Hg2Cd2S3Se (P3m1), biaxial ε∥ = -1.5%, (11-20) plane | B3PW91 | calculated lowest direct bandgap 0.838 eV
TiSi (Cmmm), biaxial ε∥ = +2.25%, (001) plane | GGA-PBE | calculated Eg 0.00 eV [experimental value: unstrained TiSi (Pnma): band gap 0 eV (metallic, no gap)]
A15 Nb3Os, uniaxially strained by -1% along [001] | SevenNet-l3i5 (machine-learned potential) | atomic volume 17.3 Å³/atom [experimental value: unstrained Nb3Os (Pm-3n): volume 16.79 Å³/atom (diffraction)]
Cd2STe (P63mc) | AM05 (remark: doubtful: so small a gap may close between the k-points) | calculated Eg 0.09 eV
Zr3CN2 (C2/m), under +3.6% shear between [001] and [010] | GGA-PBE | average DOS within approximately ±0.4 eV of the Fermi level 0.291 states/eV per atom | strain energy 7.962 meV atom⁻¹ | shear stress σs 5.659 GPa
Fe2Co3Pt3 (P-4m2) | SevenNet-0 (machine-learned potential) | C44 52.30 GPa
SrFeCO2 (P4/mmm) | GGA-PBE | total magnetic moment per atom 0.34 Bohr magnetons per atom
wurtzite GaSb (P63mc), biaxial ε∥ = -2%, (10-10) plane | GGA-PBEsol (remark: without LO-TO splitting) | top zone-centre optical mode 231 cm⁻¹ [experimental value: GaSb (F-43m): highest zone-centre phonon 226 cm⁻¹ (by Raman scattering, on a bulk sample)]